When Sc5InSb2Te4 (P1) is calculated with SevenNet-l3i5 (machine-learned potential), the transverse speed of sound in a polycrystal is 1.966 km/s and the elastic Debye temperature is 218.2 K.
When Ba3PbO5 (P-43m) is calculated with HSE06, the volume is 21.2 Å³ per atom.
When a (11-20)-oriented surface of KVSe2 (P63/mmc) (t_film = 3.5 Å) is calculated with r²SCAN, the mean distance to the nearest neighbour is 2.667 Å, the distance between the film's outermost nuclei is 2.792 Å and the shortest distance between two atoms is 2.460 Å.
When Hf3ZrO8 (I-42m) is calculated with M06-SX, the computed band gap is 6.80 eV.
We ran r²SCAN on a neutral interstitial O atom (O_i) in FePd9Sn2 (P4/mmm) (supercell size: 24 atoms) and found that its density of states within about 0.4 eV of the Fermi level is 0.487 states/eV per atom, its spin polarisation near the Fermi level is -19.98 %, its net spin moment of the cell is 9.15 μB and its largest spin moment on one atom is 3.545 μB.
We ran PBEsol on a (10-10)-oriented surface of WTi2O6 (P-31m) (t_film = 4.3 Å) and found that its net moment is 0.13 μB per atom.
We ran rVV10 on a neutral Ti antisite on the Zr site (TiZr) in ordered Zr0.5Ti0.5Se2 (C2/m) (supercell size: 36 atoms) and found that its density of states within about 0.4 eV of the Fermi level is 0.326 states/eV per atom.
We ran PBEsol on a (10-11)-oriented surface of Pd2AuBi4 (R-3m) (t_film = 3.9 Å) and found that its work function is 4.18 eV.
We ran BEEF-vdW on a neutral Al-site vacancy (VAl) (site 2 of 3) in In3GaAl3N7 (R3m) (supercell size: 42 atoms) (remark: doubtful: the moment doesn't fit the electron count, so bands are partly filled on this k-mesh) and found that its computed gap between filled and empty levels is 0.000 eV.
When a neutral Pt-site vacancy (VPt) (next to 2 Mn, 8 Pt and 2 Y) in YMnPt6 (P4/mmm) (supercell size: 32 atoms) is calculated with PBEsol (remark: doubtful), the net spin moment of the cell is 16.44 μB.
We ran r²SCAN on substitutional Rb on the Sr site (RbSr) in Ba2SrTeO6 (R-3) (1 out of 4) and found that its net spin moment of the cell is 1 μB and its largest spin moment on one atom is 0.085 μB.
When YSc4Ir5 (P4/mmm) is calculated with MS0, the computed gap between filled and empty levels is 0.000 eV.
When Ni2AlSi2Ge (P21) is calculated with SevenNet-l3i5 (machine-learned potential), the transverse speed of sound in a polycrystal is 2.796 km/s and the elastic Debye temperature is 391.4 K.
When Ni4Zn (I4/m) is calculated with PBEsol+SOC, the computed band gap is 0.00 eV.
We ran PBEsol on a (100)-oriented surface of CaIr2SiGe (I4mm) (t_film = 4.1 Å) and found that its work function is 4.44 eV.
We ran PBEsol on the (010) surface of Sr2Au3Ag (Cm) (4.7 Å film) and found that its density of states within about 0.2 eV of the Fermi level is 0.247 states/eV per atom.
We ran PBEsol on substitutional Sn on the Pt site (SnPt) in L12 CoPt3 (1 out of 24) and found that its density of states within about 0.4 eV of the Fermi level is 1.280 states/eV per atom, its spin polarisation near the Fermi level is -46.67 % and its largest spin moment on one atom is 1.926 μB.
When ZnAl4As4Se (R3m) is calculated with HSE06, the volume is 23.0 Å³ per atom.
We ran r2SCAN+SOC on hafnium indium carbide (R3m) and found that its density of states within about 0.2 eV of the Fermi level is 0.230 states/eV per atom and its mean Fermi velocity is 6.578 10⁵ m/s.
When substitutional Ni on the Cd site (NiCd) in cadmium indate (I41/amd) (1 out of 4) is calculated with HSE06 (remark: doubtful), the computed widest gap near the Fermi level is 1.719 eV.
We ran r2SCAN+D3(BJ) on Sb (Imma) and found that its lattice constant a is 4.285 Å, its lattice constant b is 6.188 Å, its lattice constant c is 4.577 Å, its density is 6.666 g/cm³, its mean distance to the nearest neighbour is 2.885 Å and its mean distance from Sb to its 6 nearest neighbours is 3.134 Å. Experimentally, Sb (α, R-3m) has a density of 6.68 g/cm³.
We ran r2SCAN+rVV10 on a neutral Y antisite on the Ni site (YNi) (next to 12 Ni, 1 Si and 1 Y) in YNi11Si (C2/m) (supercell size: 26 atoms) and found that its density of states within about 0.4 eV of the Fermi level is 0.940 states/eV per atom, its spin polarisation near the Fermi level is -41.08 %, its net spin moment of the cell is 5.615 μB and its largest spin moment on one atom is 0.495 μB.
When a neutral Sr-site vacancy (VSr) in Sr2Rh3AgSb4 (P-4m2) (30-atom host supercell, chemical potentials taken from the elemental phases) is calculated with r²SCAN, the defect formation energy is 3.80 eV.
When a (10-11)-oriented surface of nickel stannate (R-3) (t_film = 8.6 Å) is calculated with WC, the electron affinity is 5.66 eV.
We ran r²SCAN on Cu4ZrSnS6 (Cm) (remark: doubtful: the gap is so narrow that the bands may be inverted) and found that its hole mass (harmonic mean over directions) is 0.577 m_e.
When an ultrathin sheet of GeSSe (Pmm2) (3-layer-thick film) is calculated with r2SCAN+rVV10 (remark: doubtful: the gap is so narrow that the bands may be crossed or inverted), the computed band gap is 0.14 eV.
When substitutional Ga on the Zn site (GaZn) in Ti3WZn2 (P4/mmm) (1 out of 8) is calculated with vdW-DF2, the density of states within about 0.4 eV of the Fermi level is 0.870 states/eV per atom.
When a neutral S antisite on the Se site (SSe) in Ba3SSe2 (P-3m1) (supercell size: 24 atoms) is calculated with PBEsol+D3(BJ), the computed widest gap near the Fermi level is 2.080 eV and the computed gap between filled and empty levels is 2.080 eV.
When a neutral S antisite on the Se site (SSe) (site 4 of 7) in ordered TiPtS0.5Se3.5 (P3m1) (supercell size: 36 atoms) is calculated with mBEEF, the density of states within about 0.4 eV of the Fermi level is 0.291 states/eV per atom.
We ran PBEsol on substitutional Sn on the vanadium site (Sn_V) in Cu3Au-type VIr3 (1 out of 8) and found that its density of states within about 0.4 eV of the Fermi level is 0.624 states/eV per atom.
When ordered K1.75Na0.25O (Imm2) is calculated with PBEsol (remark: doubtful), the hole mass (harmonic mean over directions) is 4.497 m_e.
When NiSe (R-3m) is calculated with LDA, the volume is 16.6 Å³ per atom. In the lab, NiSe (P63/mmc) shows a volume of 15.51 Å³/atom (diffraction).